| Formula | Space group | Case | Method | Remark | Result | measured |
|---|---|---|---|---|---|---|
| SnSi₇C₈ | F4̄3m | neutral H interstitial, supercell of 32 atoms | r²SCAN | - | calculated maximum gap around the Fermi energy 1.413 eV; calculated electronic gap between occupied and empty levels 0.000 eV | - |
| cubic BaF₂ | - | neutral Li interstitial, supercell size: 24 atoms, chemical potential limit: Ba-rich | PBEsol | doubtful: it includes the strain energy of another functional's geometry | ΔEf 1.92 eV | - |
| white tin (Sn) | - | (001) surface, thickness t = 6.3 Å | r²SCAN | - | average nearest-neighbour interatomic distance 2.938 angstrom; film thickness (nucleus to nucleus) 3.792 angstrom; minimum nearest-neighbour distance 2.938 angstrom | - |
| InAlBN3 | Cm | neutral B-on-Al antisite (site 2 of 2), 36-atom cell | PBEsol | - | average outward relaxation of the first-neighbor shell around the defect -0.102 angstrom; largest displacement magnitude among host-lattice atoms 0.286 angstrom | - |
| In3NP2 | Pm | C substituting for N (site 2 of 2), 1 in 4 | MACE-MPA-0+D3(BJ) (machine-learned potential) | - | energy of substitution 1.78 eV | - |
| L12 Fe₃Al | - | neutral Fe vacancy, supercell of 32 atoms | PBEsol | - | average outward relaxation of the first-neighbor shell around the defect -0.024 angstrom; largest displacement magnitude among host-lattice atoms 0.065 angstrom | - |
| Ag₂BrI | C2/m | (100) surface, thickness t = 6.4 Å | PET-OMat-S (machine-learned potential) | doubtful: the cells may differ in a second way, such as a distortion that only some of them made, so their differences needn't come from the stated change | E_surf 0.06 J m-2 | - |
| Al₂Co₃Ti | Pmma | neutral Al vacancy (site 1 of 2), supercell of 24 atoms | PBE | - | average outward relaxation of the first-neighbor shell around the defect -0.005 angstrom; largest displacement magnitude among host-lattice atoms 0.087 angstrom | - |
| Na₄H₃F | Pm3̄m | - | PET-MAD-S 1.6 (machine-learned potential) | - | formation energy -0.95 eV per atom | - |
| Ga₂AsBi | R3m | (112̄0) surface, thickness t = 8.4 Å | LDA | - | IP 4.60 eV | - |
| SnTiPbBaO₆ | Pm | - | PBE | - | average nearest-neighbor distance around Ti (CN = 5) 1.971 angstrom; average nearest-neighbor distance around Sn (CN = 5) 2.070 angstrom | - |
| Nb₂TaCN₂ | Immm | Hf at the Nb position, with 25% hafnium | PBE | - | D(E) averaged from about 0.4 eV below to about 0.4 eV above EF 0.376 states/eV per atom | - |
| skippenite (Bi₂Se₂Te) | - | nanosheet, 1L | HSE06@PBE | - | calculated bandgap energy 1.71 eV | bulk Bi2Se2Te (alloy, R-3m): band gap 0.25 eV (ARPES at 10-80 K) |
| Al₂TaTi | Pmmm | - | PBEsol | - | unit-cell parameter a 2.816 angstrom; b-axis lattice constant 4.073 angstrom; lattice parameter c 5.606 angstrom | - |
| ZnGePAs | R3m | - | LDA | - | D(E) averaged from about 0.4 eV below to about 0.4 eV above EF 0.237 states/eV per atom | - |
| MoS₂ | - | nanosheet | HSEsol | - | calculated bandgap energy 2.16 eV | - |
| Sr₂NF | - | (112̄0)-oriented film, roughly 8 Å in thickness, a {110} face of the cubic parent, outermost fluorine substituted with hydrogen | PBE | - | calculated minimum direct energy gap 0.925 eV | - |
| Ga2Al2GeO8 | Cm | neutral O vacancy (site 4 of 8), 26-atom cell, from the pure elements | MACE-MPA-0 (machine-learned potential) | - | ΔEf 5.50 eV | - |
| PdHfSi | Pnma | (010) surface, thickness t = 5.8 Å | PBEsol | - | E_vac − EF 4.44 eV | - |
| Ta₂AgLiTe₆ | C2/m | (010) surface, thickness t = 5.5 Å | PET-OMAD-S (machine-learned potential) | - | E_surf 0.81 J m-2 | - |
| CdHgSTe | P3m1 | (112̄0) surface, thickness t = 6.6 Å | PBEsol | - | calculated bandgap energy 1.35 eV | - |
| NaC | Immm | - | MACE-MPA-0+D3(BJ) (machine-learned potential) | - | volume 17.2 Å³ per atom | volume 18.05 Å³/atom (diffraction) |
| MgCdCl₄ | C2/m | - | PBE+D3(BJ) | - | volume 23.7 Å³ per atom | - |
| HfSe2 | P21/c | (001) surface, 16.2 Å film | r²SCAN | doubtful: it includes the strain energy of another functional's geometry | E_surf 0.72 J m-2 | - |